Formula & Symmetry & System & Functional & Remark & Ionization potential [eV] & experiment \\
\hline
Ce₂NCl₃(110) & Ibam, No. 72 & top layer a half layer of Cl, then Cl, from the bulk band edges & HSE & - & 6.03 & - \\
SrSnO₃(011) & Imma, No. 74 & top layer O, then Sn, from the bulk band edges & HSE & - & 8.55 & SrSnO3 (Pnma): ionisation energy = 7.923 eV (film, 11 nm, in situ UPS) \\
ordered Ba₀.₂₅Sr₀.₇₅TiO₃(101) & P4/mmm, No. 123 & top layer O (out of SrO), then TiO (out of TiO₂), O (out of SrO), TiO (out of TiO₂) and BaO, from the bulk band edges & HSE & - & 7.30 & - \\
In₂Nb₃F₉(001) & C2/m, No. 12 & top layer 2 In, then 5 F, from the bulk band edges & HSE & - & 4.41 & - \\
ordered Mg₀.₅Cd₀.₅Se(100) & P-4m2, No. 115 & top layer MgSe, then CdSe, from the bulk band edges & HSE & - & 6.42 & - \\
Cd2SnGeP4 & I-4 & (101) surface, ending in half a plane of P over Cd, from the bulk band edges & r²SCAN & - & 5.42 & - \\
C₁₂H₁₂Br₂N₂Zn(01-1) & P-1, No. 2 & top layer H (out of CH₃), then CH (out of ZnCH₂), a half layer of C, N, 2 H (out of 3 H) and CH, from the bulk band edges & r2SCAN+rVV10 & - & 6.28 & - \\
Ba₂GdNbO₆ double perovskite(100) & I4/m, No. 87 & top layer O, then O and Ba₂GdNbO₂, from the bulk band edges & r²SCAN & - & 5.89 & - \\
ordered CuTe₀.₅S₁.₅(010) & Cc, No. 9 & top layer CuS, then S, from the bulk band edges & r²SCAN & - & 4.77 & - \\
Ba2UO2(PO4)2 & C2/m & (001) surface, ending in O over O and Ba, from the bulk band edges & r²SCAN & - & 6.71 & - \\
SrAg₂SiSe₂S₂(100) & C2, No. 5 & top layer Ag, then SeS, from the bulk band edges & r²SCAN & - & 4.58 & - \\
KHTeOF₄(001) & P2₁, No. 4 & top layer F, then TeF, from the bulk band edges & HSE & - & 8.34 & - \\
Bi₂Si₂O₇(110) & C2/m, No. 12 & top layer O, then O and Bi, from the bulk band edges & r²SCAN & - & 6.55 & - \\
AgFe₂Mo₃O₁₂(001) & P-1, No. 2 & top layer 2 O, then O and FeO, from the bulk band edges & r2SCAN+U & - & 5.46 & - \\
SrGe₇P₁₂(11-20) & R-3, No. 148 & top layer P, then P and SrGe, from the bulk band edges & HSE & - & 5.32 & - \\
Cr4GeS8 & F-43m & (110) surface, ending in S (out of CrS2) over CrS (out of CrS2) and Cr2GeS4, from the bulk band edges & HSE & - & 6.30 & - \\
Sc2Se2S & C2/m & (131) surface, ending in S over Sc4Se4, from the bulk band edges & HSE & - & 5.73 & - \\
Cs₂KMoF₆(111) & Fm-3m, No. 225 & top layer a half layer of K, then Cs, from the bulk band edges & HSE & - & 3.10 & - \\
Sc₂CrF₈(010) & C2/m, No. 12 & top layer 2 F, then Sc₂CrF₄, from the bulk band edges & HSE & - & 5.75 & - \\
Ag₂MgSiTe₄(001) & I-42m, No. 121 & top layer a half layer of Ag, then 2 Te, from the bulk band edges & HSE & - & 5.11 & - \\
LiTaO₂(10-12) & P6₃/mmc, No. 194 & top layer O, then Ta, from the bulk band edges & r²SCAN & - & 4.49 & - \\
Sr₃AlO₄F(100) & I4/mcm, No. 140 & top layer Sr, then 2 O, from the bulk band edges & HSE & The ionisation energy lies outside the usual range, so it may be wrong; The electron affinity lies outside the usual range, so it may be wrong & 1.96 & - \\
Ag₂GeTe₃(11-1) & Cc, No. 9 & top layer a half layer of Ag, then Ag and Te, from the bulk band edges & r2SCAN+rVV10 & - & 5.33 & - \\
SrGa2(P2O7)2 & P-1 & (112) surface, ending in O over half a plane of O and O, from the bulk band edges & HSE & - & 10.00 & - \\
ordered Mg₀.₂₅Cd₀.₇₅Te(110) & I-42m, No. 121 & top layer MgCdTe₂, then Cd₂Te₂, from the bulk band edges & HSE & - & 5.89 & - \\
ordered ZnSn₀.₅Si₀.₅P₂(110) & I-4, No. 82 & top layer P, then ZnSi, from the bulk band edges & HSE & - & 5.91 & - \\
CaZn₂F₆(10-10) & P-31m, No. 162 & top layer 2 F, then Zn, from the bulk band edges & HSE & - & 9.33 & - \\
CdSO₄(112) & Cmcm, No. 63 & top layer O, then O and O, from the bulk band edges & r²SCAN & - & 8.17 & - \\
Cs3AsSe4 & Pnma & (001) surface, ending in Cs over Se, 2 Se, As and 2 Cs, from the bulk band edges & r2SCAN+rVV10 & - & 5.29 & - \\
Ca₂Rh₃O₈(31-1) & C2/m, No. 12 & top layer 2 O, then Rh, from the bulk band edges & r²SCAN & - & 5.16 & - \\
KAgSe(110) & P4/nmm, No. 129 & top layer a half layer of Ag, then KSe, from the bulk band edges & r2SCAN+rVV10 & - & 4.06 & - \\
RbGd₂CuS₄(001) & Cmcm, No. 63 & top layer RbCuS, then S, from the bulk band edges & r²SCAN & - & 4.05 & - \\